DFT results

Formula; Symmetry; System; Method; Remark; Computed bandgap [eV]; measured
rock-salt calcium selenide; #225; structure from r2SCAN with the rVV10 vdW correction; G₀W₀@r²SCAN; -; 4.07; band gap 3.85 eV (NaCl type, single crystal, 2 K, indirect, X conduction band to Γ valence band)
orthorhombic BaSn2S5; #56; structure from r2SCAN with the rVV10 vdW correction; HLE17; -; 1.86; BaSn2S5 (orthorhombic): band gap 2.35 eV (single crystal, approximate value)
monoclinic Re4Si7; #8; -; B3LYP; -; 0.78; ReSi1.75 (alloy, triclinic, P1): band gap 0.15 eV (298 K, indirect, optical measurements)
monoclinic RbPb2Cl5; #14; structure from r2SCAN with the rVV10 vdW correction; HSE06 with spin-orbit coupling; -; 3.98; band gap 4.83 eV (monoclinic)
perovskite potassium cobalt fluoride; -; based on the r²SCAN + U crystal structure; G₀W₀@r²SCAN; by VASP; 5.83; -
monoclinic titanium trisulfide; #11; structure from r2SCAN with the rVV10 vdW correction; G₀W₀@r²SCAN; -; 1.21; band gap 0.9 eV (77 K, photocurrent spectroscopy)
trigonal Mn4Nb2O9; #165; -; r²SCAN+U; -; 2.57; -
monoclinic lithium azide; #12; -; r2SCAN meta-GGA; -; 4.17; -
monoclinic aluminum molybdate; #14; -; revPBE+D3; D3 may have made this false; 3.79; -
antifluorite Na2Se; Fm-3m; on the r2SCAN+rVV10 structure; CAM-B3LYP; -; 5.68; -
MnWO4; P2/c; -; r2SCAN meta-GGA; -; 1.65; -
TlAsS2; P21/c; on the r2SCAN+rVV10 structure; GLLB-SC; -; 2.68; band gap 1.8 eV (lorandite)